DFT results

CaTiO₂Te (P3m1), +6.75% shear deformation between [0001] and [1-100] / BLYP / DOS near EF (about ±0.2 eV) 0.220 states/eV per atom
In₂GaAlSe₆ (P-6m2) / GGA-PBEsol / atomic volume 24 Å3/atom
Si2CGe (P3m1), +4.5% shear strain between [11-20] and [1-100] / PBE+D3(BJ) / DOS near EF (about ±0.4 eV) 0.191 states/eV per atom
Ga₃PAs₂ (Cc), biaxial ε∥ = +0.75%, (010) plane / GGA-PBEsol / electron effective mass 0.05 mₑ
Al₃SbAs₂ (Imm2) / LAK / electron effective mass 0.35 mₑ
Al₂NP (R3m) / PET-OMat-S+D3(BJ) (machine-learned potential) / lowest optical phonon frequency at Γ (imaginary shown as negative) 161.1 cm⁻¹
Tb3VPdC (P21) / GGA-PBE / atomic volume 21 Å3/atom
Pb2F2ClBr (P4mm), +1.5% uniaxial strain along [100] / optB86b-vdW / electron effective mass 0.45 mₑ
Sr2CaF6 (Immm), +2.4% biaxial strain in the (001) plane / PET-MAD-S 1.6 (machine-learned potential) / atomic volume 16 Å3/atom
BeLa₂Sb₂Te (P-6m2), at 6 GPa / r²SCAN+SOC / atomic volume 34 Å3/atom
Ni₃B (trinickel boride) (Pnma), at 12 GPa / LDA / atomic volume 9 Å3/atom; vs lab value: Ni3B (Pnma) at ambient pressure: volume = 9.48 Å³/atom (293 K, diffraction)
SrAl₂ZrO₆ (Imm2), +1.6% biaxial (001) strain at constant perpendicular cell length / MACE-MPA-0 (machine-learned potential) / strain energy 5.986 meV atom⁻¹ / average in-plane stress (σxx + σyy)/2 (tensile > 0) 5.412 GPa
MgZnHfSiO6 (R3) / MACE-MPA-0 (machine-learned potential) / bulk modulus K 147 GPa
Al₂InGaSe₆ (R3) / WC (remark: doubtful: it includes the strain energy of another functional's geometry) / E_f -0.6 eV/atom
TaWRu₃Co₃ (P4mm), biaxial ε∥ = +0.75%, (001) plane / r²SCAN / atomic volume 13 Å3/atom
InAlAsSb (P3m1) / GGA-PBEsol / G_VRH 26.26 GPa / modulus of elasticity (Hill average) 67.83 GPa / stiffness matrix element C11 92.61 GPa / stiffness matrix element C12 39.45 GPa / stiffness matrix element C13 28.28 GPa / stiffness matrix element C33 111.2 GPa
ScGaN2 (R-3m) / LDA (remark: doubtful: it includes the strain energy of another functional's geometry) / E_f -1.6 eV/atom
Al₄TeSe₂S, 2D slab, both in-plane lattice constants changed by +1.5% / LDA (remark: doubtful) / CBM depth below vacuum 4.3 eV
KAuC₂N₂ (R-3) / HSE06@PBE / theoretical min. direct gap 3.338 eV
In2GaAs3 (Imm2), on the lattice of In2GaSb3 / r²SCAN (remark: without LO-TO splitting) / highest Γ-point phonon frequency 176 cm⁻¹
IrPdGe₂ (Pmc2₁) / rSCAN / E_f -0.4 eV/atom
ZrNbN₂ (P4/mmm), biaxial ε∥ = -3%, (001) plane / revPBE / atomic volume 11 Å3/atom
WS2 (P63/mmc), +2.4% biaxial strain in the (0001) plane / optB88-vdW / atomic volume 19 Å3/atom; vs lab value: unstrained WS2 (P63/mmc): volume = 17.68 Å³/atom (diffraction)
GeSi₂ (P-3m1), [1-100] axis strained by +2.4%, remaining dimensions unchanged / HSE06@PBE / theoretical min. direct gap 1.588 eV
MoSeTe (R3m) / rev-vdW-DF2 / atomic volume 23 Å3/atom
Pt₂ZnCoO₄ (P2/m), biaxial ε∥ = -3%, (100) plane / GGA-PBEsol / theoretical VBM–CBM gap 0.0 eV
Ba₂TiSnO₆ (P4/mmm) / r²SCAN+rVV10 / electron effective mass 0.39 mₑ
WTe2, sheet / RPBE (remark: without LO-TO splitting) / highest Γ-point phonon frequency 235 cm⁻¹
MnNi3 (Pmmm) / GGA-PBEsol / DOS near EF (about ±0.2 eV) 1.244 states/eV per atom / average Fermi velocity 2.017 10⁵ m/s / spin polarization P close to the Fermi level -28.32 % / max. atomic spin moment ms 3.260 μ_B; vs lab value: MnNi3 (Pm-3m): ordered moment = 3.2 μB (for Mn, ordered alloy)
Al₃InP₄ (P-43m), biaxial ε∥ = +0.5%, (001) plane / GFN1-xTB (tight binding) / lowest optical phonon frequency at Γ (imaginary shown as negative) 79.54 cm⁻¹
MgZnW₂O₈ (P2) / GGA-PBE / electron effective mass 1.72 mₑ
Na3ScF6 (P21/c), -2% biaxial strain in the (001) plane / PET-OMat-S (machine-learned potential) / strain energy 3.025 meV atom⁻¹ / average in-plane stress (σxx + σyy)/2 (tensile > 0) -1.782 GPa